Computed values

TaPt$_{3}$ in P2$_{1}$/m, no. 11 was studied in LAK, where its volume equals 16.1 Å³ per atom. Experiment gives it a volume of 15.35 Å³/atom (diffraction).
Within r2SCAN+rVV10, corrected for spin-orbit coupling, BiMn$_{2}$O$_{5}$ in Pbam, no. 55 is found to have an energy of formation of -1.87 eV per atom.
alpha-copper thiocyanate was studied in r2SCAN0, where its theoretical band gap equals 4.66 eV. Measurements on CuSCN (phase not stated) find a band gap of 3.4 eV (p-type).
Within r2SCAN+D4, corundum-type Mg4Ta2O9 in P-3c1 (remark: the highest of several in any direction) is found to have a LO phonon at Γ of 813 cm⁻¹.
Within PBEsol, carobbiite (potassium fluoride) is found to have a highest phonon at Γ with LO-TO splitting of 314 cm⁻¹ and a LO phonon at Γ of 314 cm⁻¹. When KF (Fm-3m) is measured, the zone-centre LO phonon is 326 cm⁻¹ (cubic).
Within HSE06+D3, monoclinic Li2ZrO3 in C2/c is found to have an energy of formation of -2.94 eV per atom. When it is measured, the formation enthalpy is -1762 kJ/mol (298 K, Kubaschewski's thermochemical tables).
alpha-ThSi2-type lanthanum disilicide was studied in LDA, where its volume equals 20.6 Å³ per atom.
zinc chromite in Fd$\bar{3}$m, no. 227 (on the r2SCAN+U structure) was studied in TASK, where its theoretical band gap equals 2.51 eV.
BaAg$_{2}$SnS$_{4}$ in I222, no. 23 (on the r2SCAN structure) was studied in DD-RSH-CAM with spin-orbit coupling, where its theoretical least direct gap equals 2.57 eV.
Within OFR2, dicalcium nitride in R$\bar{3}$m, no. 166 is found to have a bulk modulus of 38 GPa. Measurements on it find a bulk modulus of 45 GPa (synchrotron powder XRD in a diamond-anvil cell at room temperature).
Within LAK, tetragonal barium tungstate is found to have an isotropic shear modulus of 27.9 GPa, an isotropic Young's modulus of 73.7 GPa, an isotropic Poisson's ratio of 0.318, an elastic constant C11 of 104 GPa, an elastic constant C12 of 60.6 GPa and an elastic constant C13 of 48.2 GPa.
MnPSe3 in R-3 (on the r2SCAN+rVV10 structure) was studied in r2SCAN+DMFT at 600 K, paramagnetic, where its theoretical band gap equals 2.30 eV. Experimentally, MnPSe3 (R-3) has an optical gap of 2.5 eV.
Within CAM-B3LYP, α-indium(I) chloride (on the r2SCAN+rVV10 structure) is found to have a theoretical least direct gap of 5.27 eV.
Within rVV10, dicalcium cuprate in Immm, no. 71 is found to have an isotropic shear modulus of 62.5 GPa, an isotropic Young's modulus of 159 GPa, an isotropic Poisson's ratio of 0.271, an elastic constant C11 of 178 GPa, an elastic constant C12 of 33.5 GPa and an elastic constant C13 of 46.6 GPa.
rocksalt thulium arsenide was studied in AM05, where its lattice constant a equals 5.657 Å. As measured, it has a = 5.719 Å (NaCl structure).
helvine (Be$_{3}$Mn$_{4}$Si$_{3}$O$_{12}$S) was studied in B3LYP, where its lattice constant a equals 8.327 Å. Experimentally, Be3Mn4Si3O12S (P-43n) has a = 8.294 Å (helvine).
BaV$_{6}$O$_{11}$ in P6$_{3}$/mmc, no. 194 was studied in optB86b-vdW, where its volume equals 10.4 Å³ per atom.
zirconium disilicide in Cmcm, no. 63 was studied in BLYP, where its volume equals 17.8 Å³ per atom. In experiments on ZrSi2 (Cmcm), the volume is 16.71 Å³/atom (diffraction).
Within vdW-DF2, antifluorite Na2S in Fm-3m is found to have a lattice constant a of 6.585 Å. In the lab, it shows a = 6.53 Å (fluorite, X-ray diffraction).
CABB in Fm$\bar{3}$m, no. 225 was studied in PBE+D3, where its volume equals 36.1 Å³ per atom.
Within LAK, B2 ScAl in Pm-3m is found to have a lattice constant a of 3.382 Å. Measurements on ScAl (Pm-3m) find a = 3.388 Å.
Ba$_{5}$Nb$_{4}$O$_{15}$ in P$\bar{3}$m1, no. 164 was studied in optB88-vdW, where its volume equals 14.5 Å³ per atom. In the lab, Ba5Nb4O15 (P-3m1) shows a volume of 14.28 Å³/atom (298 K, diffraction).
chalcopyrite copper indium diselenide in I$\bar{4}$2d, no. 122 was studied in vdW-DF2, where its bulk modulus equals 42 GPa. In experiments on CuInSe2 (I-42d), the bulk modulus is 72 GPa (X-ray diffraction in a diamond anvil cell).
tetragonal zirconium trialuminide was studied in vdW-DF2, where its volume equals 18.1 Å³ per atom. In the lab, ZrAl3 (I4/mmm) shows a volume of 17.28 Å³/atom (diffraction).
Within r2SCAN+rVV10, corrected for spin-orbit coupling, tetrahedrite Cu$_{12}$Sb$_{4}$S$_{13}$ is found to have an energy of formation of -0.31 eV per atom. As measured, Cu12Sb4S13 (I-43m) has a formation enthalpy of -929.8 kJ/mol (powder, 298 K, EMF with a Cu+ solid electrolyte).
LuMnO3 in P63cm was studied in PBE+D3, where its net moment equals 0.27 μB per atom.
Within revTPSS, Sc$_{2}$Co in I4/mcm, no. 140 is found to have an energy of formation of -0.20 eV per atom. In the lab, it shows a formation enthalpy of -80.09 kJ/mol (powder, direct synthesis calorimetry).
Within DD-r2SCANH, Ba$_{3}$Dy$_{2}$P$_{4}$S$_{16}$ in Pbcn, no. 60 (on the r2SCAN structure) (remark: 4f levels left out) is found to have a theoretical least direct gap of 4.10 eV.
Heusler Ru$_{2}$MnSi was studied in vdW-DF2, where its energy of formation equals -0.28 eV per atom.
beta-yttrium trifluoride was studied in vdW-DF2, where its lattice constant a equals 6.412 Å, its lattice constant b equals 7.013 Å and its lattice constant c equals 4.579 Å. Experimentally, it has a = 6.353, b = 6.85, c = 4.393 Å (diffraction, on the paper's own axes).
Within r2SCAN+rVV10, Sr-åkermanite (strontium magnesium disilicate) is found to have a volume of 13.7 Å³ per atom. In the lab, it shows a volume of 13.81 Å³/atom (293 K, diffraction).
Ca$_{3}$Fe$_{2}$Si$_{3}$O$_{12}$ garnet was studied in HSE06 (remark: in its own antiferromagnetic order), where its net moment equals 0.00 μB per atom.